| Compound | Space group | Theory | Remark | Result | observed |
|---|---|---|---|---|---|
| SrLaMnN4 | P21/m, no. 11 | r²SCAN | - | theoretical direct gap Eg^dir 1.44 eV | - |
| Hf4Os5Sn | R-3m, no. 166 | HSE06 | - | theoretical band gap 0.75 eV | - |
| Li2HgS2 | I4/mmm, no. 139 | PBEsol, from the elastic constants | - | longitudinal sound velocity vl (polycrystalline average) 2.90 km/s; shear-wave speed in the polycrystal 1.14 km/s; θD from the elastic constants Cij 110 K | - |
| LuFe4As2 | P42/mnm, no. 136 | r²SCAN | - | net magnetic moment μ 1.50 Bohr magnetons per atom | - |
| NaCrTe2 | P-3m1, no. 164 | r²SCAN | the magnetic order is undecided | highest magnetic moment on any atom 3.22 Bohr magnetons; magnetization 0.00 T; magnetic energy difference ΔE = E_other − EFM (lowest-energy other order) -0.6 meV per magnetic atom | saturation moment per atom = 0.65 μB (single crystal, in a saturating field, 2 K, SQUID magnetometry) |
| BaSrRh3Au | R3m, no. 160 | r²SCAN | - | net magnetic moment μ 0.00 Bohr magnetons per atom | - |
| LiLaGdTe3 | Cmcm | GGA-PBE | - | volume per atom 30.3 Å3/atom | - |
| K2HgCrF6 | Fm-3m, no. 225 | r²SCAN+U | - | net magnetic moment μ 0.40 Bohr magnetons per atom | - |
| Cs2ThO3 | Cmc21, no. 36 | r²SCAN+rVV10 | - | heat of formation -2.69 eV/atom | - |
| AgMn2F5 | Imm2 | r²SCAN+U | - | highest magnetic moment on any atom 4.27 Bohr magnetons; magnetization 0.00 T; magnetic energy difference ΔE = E_other − EFM (lowest-energy other order) -9 meV per magnetic atom | - |
| SrFeF4 | I4/mcm, no. 140 | GGA-PBE | - | heat of formation -2.89 eV/atom | - |
| BeFeAlO4 | Imma, no. 74 | r²SCAN+U | - | highest magnetic moment on any atom 3.97 Bohr magnetons; magnetization 0.00 T; magnetic energy difference ΔE = E_other − EFM (lowest-energy other order) -15 meV per magnetic atom | - |
| Cs2MgSiTe4 | I-42m, no. 121 | HSE06, on r²SCAN+rVV10's cells | - | HSE06 bandgap pressure coefficient dE_g/dP -120.9 meV per GPa | - |
| MgVF4 | I41md, no. 109 | r²SCAN+U | - | heat of formation -3.42 eV/atom | - |
| LiMn6In2Ga2Sn2 | Amm2, no. 38 | r²SCAN | - | highest magnetic moment on any atom 3.55 Bohr magnetons; magnetization 0.00 T; absolute spin polarisation at the Fermi level 0.0 %; magnetic energy difference ΔE = E_other − EFM (lowest-energy other order) -62.7 meV per magnetic atom | - |
| Cs4ZnSbCl3 | P3m1 | r²SCAN+rVV10 | - | theoretical density 3.93 g/cc; energy relative to the most stable decomposition products 36 meV per atom; cohesive energy per atom 2.97 eV/atom | - |